Q: What does PBE give for bcc indium?
A: The volume per atom is 27.8 Å^3/atom.
As measured, In (I4/mmm) has a volume of 26.02 Å³/atom (diffraction).

Task: estimate the EAM (force field) result for FeMo2 [P-3m1].
Answer: volume per atom 14.4 Å^3/atom

Task: estimate the PBE+D3+SOC result for CsKCl2 [P4/mmm].
Answer: volume per atom 39.4 Å^3/atom

Q: What does PBE give for Pb3ZrSn2O9 [Cm]?
A: The volume per atom is 14.8 Å^3/atom.

Task: estimate the rev-vdW-DF2 result for CoPI [No. 29].
Answer: volume per atom 21.3 Å^3/atom

Q: What does PBE give for VGaC2 [No. 186]?
A: The volume per atom is 12.5 Å^3/atom.

Task: estimate the PET-OMat-S+D3(BJ) (machine-learned potential) result for AlKTe2 [No. 140].
Answer: volume per atom 31.0 Å^3/atom

Task: estimate the LDA result for VF3 [R-3c].
Answer: volume per atom 11.0 Å^3/atom
In the lab, it shows a volume of 12.95 Å³/atom (diffraction).

Task: estimate the PBE result for ZnNiMn2 [No. 123].
Answer: volume per atom 13.2 Å^3/atom

Q: What does PBEsol+D3 give for Cd2PCl [P3m1]?
A: The volume per atom is 26.2 Å^3/atom.

Task: estimate the GFN1-xTB (tight binding) result for zinc-blende indium(III) arsenide [No. 216].
Answer: volume per atom 28.2 Å^3/atom
In the lab, it shows a volume of 27.79 Å³/atom (diffraction).

Task: estimate the LDA result for zinc-blende beryllium telluride.
Answer: volume per atom 21.6 Å^3/atom

Q: What does r2SCAN give for Al3GaZr4 [No. 47]?
A: The volume per atom is 19.1 Å^3/atom.

Task: estimate the PET-OMat-S+D3(BJ) (machine-learned potential) result for Ag3LiCl4 [No. 12].
Answer: volume per atom 19.8 Å^3/atom

Task: estimate the PW91 result for rock-salt zirconium monocarbide [No. 225].
Answer: volume per atom 13.0 Å^3/atom
Experiment gives ZrC (Fm-3m) a volume of 12.98 Å³/atom (298 K, diffraction).

Task: estimate the SevenNet-0+D3(BJ) (machine-learned potential) result for rhombohedral bismuth iodide [No. 148].
Answer: volume per atom 41.8 Å^3/atom
Experiment gives it a volume of 42.23 Å³/atom (diffraction).